compound  symmetry  system  theory  remark  result  expt.
delta-niobium nitride  -  -  rev-vdW-DF2  -  volume 10.7 Å³ per atom  volume 10.50 Å³/atom (diffraction)
Ti₄TaAg₃Al₂  P4mm, No. 99  -  MACE-MPA-0 (machine-learned potential)  without LO-TO splitting  ω_max(Γ) 316 cm-1  -
ScTiN2  R-3m  -  HSE06 hybrid DFT  without LO-TO splitting  ω_max(Γ) 647 cm-1  -
SnS2  R-3m  -  r2SCAN+D3(BJ)  -  energy relative to the 1T phase 0.21 meV/atom  -
Hf₂CoN  Cmcm, No. 63  ε_[010] = -1.6%, uniaxial  HSE06 hybrid DFT  -  electronic density of states near the Fermi level (within about 0.2 eV) 0.348 states/eV per atom; strain energy 2.860 meV/atom; uniaxial stress (tension positive) -4.325 GPa  -
ZnGa₂STe₂Se  P1, No. 1  -  r2SCAN meta-GGA  -  lowest zone-centre optic mode frequency (negative when imaginary) 67.25 cm-1; direction-averaged optical dielectric constant 7.577; static refractive index n(0) averaged over directions 2.753  -
AuGaTe2  P1  +1% biaxial strain in the (001) plane, other dimensions held  rVV10  doubtful: the gap is so narrow that the bands may be crossed or inverted  theoretical bandgap energy 0.13 eV  -
MgNbZnNi  F4̄3m, No. 216  -  DFT-LDA  -  electronic density of states near the Fermi level (within about 0.2 eV) 0.637 states/eV per atom; mean Fermi velocity ⟨v_F⟩ 3.180 10⁵ m/s  -
B2 CoFe  Pm3̄m, No. 221  -3% (111) biaxial strain, out-of-plane dimension fixed  HSE06 hybrid DFT  -  electronic density of states near the Fermi level (within about 0.2 eV) 0.139 states/eV per atom; spin polarisation near the Fermi level 56.59 %; maximum site-projected spin moment 3.295 Bohr magnetons; strain energy 32.10 meV/atom; mean in-plane stress σ_∥ (positive = tensile) -15.79 GPa  unstrained CoFe (ordered CsCl type, Pm-3m): ordered moment 3.05 μB (for Fe, approximate)
CuSnAsSb  R3m, No. 160  -  DFT (PBEsol)  -  (ρλ)_avg over directions 18.18 10⁻¹⁶ Ω m²; basal-plane ρλ 16.48 10⁻¹⁶ Ω m²; product of resistivity and electron mean free path along the c direction 22.90 10⁻¹⁶ Ω m²; ν (Hill average) 0.393; longitudinal sound speed in the polycrystalline material 3.420 km/s; aggregate shear-wave velocity V_S 1.434 km/s  -
VNIBr₃  P1̄, No. 2  -  DFT-LDA  without LO-TO splitting  ω_max(Γ) 1064 cm-1  -
Ga₃NPSb  P3m1, No. 156  +0.75% shear, axes [0001] and [112̄0]  r2SCAN meta-GGA  -  electronic density of states near the Fermi level (within about 0.2 eV) 0.145 states/eV per atom; strain energy 0.124 meV/atom; shear stress component 0.267 GPa  -
HfZrPt₂S₈  C2/m, No. 12  -  BEEF-vdW  doubtful: it relaxed to a cell whose proportions differ from the given one's by over 8%  volume 22.9 Å³ per atom  -
CaPdAl₆  P4/mmm, No. 123  (001)-plane biaxial strain: -1.6%  r2SCAN meta-GGA  -  volume 19.0 Å³ per atom  -
CsAgHfF₆  P312, No. 149  +6.75% shear, axes [11̄00] and [112̄0]  HSE12  -  lowest zone-centre optic mode frequency (negative when imaginary) 34.29 cm-1  -
In₃Ga₂P₄As  Imm2, No. 44  -  HSE06 hybrid DFT  -  formation energy per atom -0.38 eV atom⁻¹  -